DFT results

crystal, symmetry, system, functional, remark, result, experimental value
PdAu2Sn3, R-3c, -, v2-sregTM, -, electronic density of states near the Fermi level (within about 0.4 eV) 0.369 states/eV per atom, -
KBr2(010) slab, C2/m, 9.8 Å thick film, PBEsol, -, E_surf 0.11 J/m², -
LuAlH4F2, I4/mmm, -, mTASK, -, theoretical band-gap energy 6.48 eV, -
Y2RhSn, P21/m, -, MACE-MPA-0 (machine-learned potential), -, atomic volume 25.3 Å^3/atom, -
TiTa2, I4/mmm, "Hf(Ta) defect, 1 out of 18", BLYP, doubtful: it includes the strain energy of another functional's geometry, energy of substitution 0.13 eV, -
Ti6Pb2O, P-3m1, -, HSE06, doubtful: it includes the strain energy of another functional's geometry, E_form -0.72 eV atom⁻¹, -
Pt6Ag5(100) slab, C2/m, 7.4 Å thick film, PET-OMAD-S (machine-learned potential), -, E_surf 1.75 J/m², -
Sc3Zr(11-20) slab, P-6m2, 8.1 Å thick film, PBEsol, -, electron work function 3.16 eV, -
Mg4Sc3Ag(110) slab, P4/mmm, 4.9 Å thick film, r2SCAN+SOC, doubtful: it includes the strain energy of another functional's geometry, E_surf 1.04 J/m², -
RuCo2PtAl4, Cmmm, -, PBEsol+DMFT, -, long-time d-shell moment in the paramagnet (maximum over sites) 0.221 Bohr magnetons; largest instantaneous d-electron local moment 1.348 Bohr magnetons, -
hexalithium uranate (Li6UO6), R-3m, "(10-11) surface plane, 15.5 Å thick film", PBEsol, -, theoretical band-gap energy 2.19 eV, -
MoReS4, Pc, "sheet, 2 layers", rev-vdW-DF2, -, cleaving energy 0.41 J/m², -
Co2AlSi2, P-3m1, -, MS-B86bl, -, electronic density of states near the Fermi level (within about 0.4 eV) 0.342 states/eV per atom, -
Ti3In, Fm-3m, "In(Ti) (q = 0) defect (next to 4 In and 4 Ti), simulation box of 32 atoms", BEEF-vdW, -, electronic density of states near the Fermi level (within about 0.4 eV) 1.248 states/eV per atom; spin polarisation in the vicinity of the Fermi level -12.13 %; max. atomic spin moment m_s 1.101 Bohr magnetons, -
monoclinic aluminium niobate, -, "Ru(Nb) defect, 1 out of 6", optB86b-vdW, -, net magnetic moment of the simulation cell (spin only) 3 Bohr magnetons; max. atomic spin moment m_s 1.767 Bohr magnetons, -
ScIn3GaN5, R3m, "V(N) (q = 0) defect (next to 3 In and 1 Sc), vs. pure elements, 30 atoms/cell", PBEsol, -, defect formation enthalpy ΔH_f 1.73 eV, -
Fe4PdNi5(110) slab, Pmmm, 4.1 Å thick film, PBEsol+SOC, -, net magnetization 1.56 μB/atom, -
Mn4Co8GaSi3, R-3m, "V(Co) (q = 0) defect (site 3 of 4), vs. pure elements, 48 atoms/cell", PBEsol, -, defect formation enthalpy ΔH_f 0.92 eV, -
CaTlTeI, R3m, "sheet, 2 layers", SCAN+rVV10, doubtful, ionization potential 6.12 eV, -
Hf2NbVN4, Cm, -, rMS-RPBEl, doubtful: it includes the strain energy of another functional's geometry, E_form -1.27 eV atom⁻¹, -
CoPt3(111) slab, Pm-3m, 8.8 Å thick film, HSE06, -, theoretical band-gap energy 0.00 eV, -
Hf2Pd2Au, Cmcm, -, HSE06, -, electronic density of states near the Fermi level (within about 0.2 eV) 0.400 states/eV per atom, -
VFe2Pt2, C2/m, "(100) surface, 8.9 Å film", r2SCAN, doubtful: it includes the strain energy of another functional's geometry, E_surf 2.25 J/m², -
MnCo3, R-3m, -, MEAM (force field), -, atomic volume 11.2 Å^3/atom, -
thortveitite-type YDS, -, "Mn(Si) defect, 1 out of 6", r2SCAN-L, -, net magnetic moment of the simulation cell (spin only) 3 Bohr magnetons; max. atomic spin moment m_s 2.500 Bohr magnetons, -
fluorite calcium difluoride(311) slab, -, 4.9 Å thick film, HSEsol, -, ionization potential 8.10 eV, "CaF2 (Fm-3m): ionisation energy = 11.96 eV (printed as work function, counted from valence band top)"
chalcopyrite MgSiAs2, I-42d, -, AM05, -, theoretical maximum gap around the Fermi energy 1.170 eV; theoretical HOMO-LUMO gap 1.170 eV, band gap = 1.83 eV
Mo2IrPt5, Amm2, -, MACE-MPA-0 (machine-learned potential), -, atomic volume 15.1 Å^3/atom, -
AuInSn, P6_3mc, "Li(Au) defect, 1 out of 8", PBEsol, -, electronic density of states near the Fermi level (within about 0.4 eV) 0.398 states/eV per atom, -
Rb2PdF6, Fm-3m, "(111) surface, 4.9 Å film", r2SCAN, -, theoretical band-gap energy 2.91 eV, -
Ca2PdCuAl4, Amm2, -, rev-vdW-DF2, -, electronic density of states near the Fermi level (within about 0.4 eV) 0.397 states/eV per atom, -
Pb4Sn2S5Se, Pm, "Br(S) defect (site 1 of 5), 1 out of 20", TM, doubtful: it includes the strain energy of another functional's geometry, energy of substitution 0.08 eV, -